Computed values

Tl₂SnSTe₂ in P3m1 by LDA => average volume per atom 27.4 Å^3/atom
K2CN2 in C2/m by HSE => average volume per atom 18.3 Å^3/atom
Cd₃HgS₃Se in Pm by r²SCAN+D4 => average volume per atom 26.1 Å^3/atom
Zn₂CdHgS₃Se in Pm, -2.4% biaxial strain in the (001) plane by Stillinger-Weber (force field) => average volume per atom 22.5 Å^3/atom
Ba₃Mg₃Sb₂AsH₃ in R3 by GGA-PBEsol => average volume per atom 23.5 Å^3/atom
ZnTe by bond-order (force field) => average volume per atom 27.4 Å^3/atom; vs experiment: volume 28.22 Å³/atom (diffraction)
BaMg₂N₂ in P3̄m1, at 3 GPa by MS-B86bl => average volume per atom 15.5 Å^3/atom
CrRh₂ in P6₃/mmc, +2% biaxial strain in the (11-20) plane by r²SCAN => average volume per atom 13.4 Å^3/atom
LaIrRh in Imma by LDA => average volume per atom 18.0 Å^3/atom
HfIrAl in F4̄3m by GGA-PBEsol => average volume per atom 19.1 Å^3/atom
vacancy-ordered double perovskite Cs₂TeI₆ by LDA => average volume per atom 40.6 Å^3/atom
RbSbTe₂ in R3m by r²SCAN => average volume per atom 37.8 Å^3/atom
Cs₂AsCl₅ in I4mm by GGA-PBEsol => average volume per atom 33.7 Å^3/atom
Ba2AgO2F in R-3m by r²SCAN+rVV10 => average volume per atom 22.1 Å^3/atom
W₂GaC in R3m, +2.4% biaxial strain in the (0001) plane by HSE => average volume per atom 13.4 Å^3/atom
Ta₄CoGe in I422 by vdW-DF3-opt2 => average volume per atom 15.9 Å^3/atom
Lu₃ZrO in Pm3̄m by r²SCAN => average volume per atom 21.1 Å^3/atom
PtB in Cmcm by r²SCAN+rVV10 => average volume per atom 10.7 Å^3/atom; vs experiment: PtB (P63/mmc): volume 9.91 Å³/atom (diffraction)
Na₂Pd₃O₄ in Immm, -1% uniaxial strain along [001] by r²SCAN+D3(BJ) => average volume per atom 11.9 Å^3/atom
V4ZnAlN2 in P-6m2 by PET-OMat-S (machine-learned potential) => average volume per atom 11.8 Å^3/atom
Mg3Sn3S4Se2 in P3m1 by LDA => average volume per atom 20.9 Å^3/atom
Zr8AgAuIn2 in C2/m, +3% biaxial strain in the (001) plane by r²SCAN+SOC => average volume per atom 22.0 Å^3/atom
La₃Ag in P4/mmm by PET-OMat-S (machine-learned potential) => average volume per atom 32.1 Å^3/atom
Cu₅Sn in P2/m by HSE12s+SOC => average volume per atom 13.7 Å^3/atom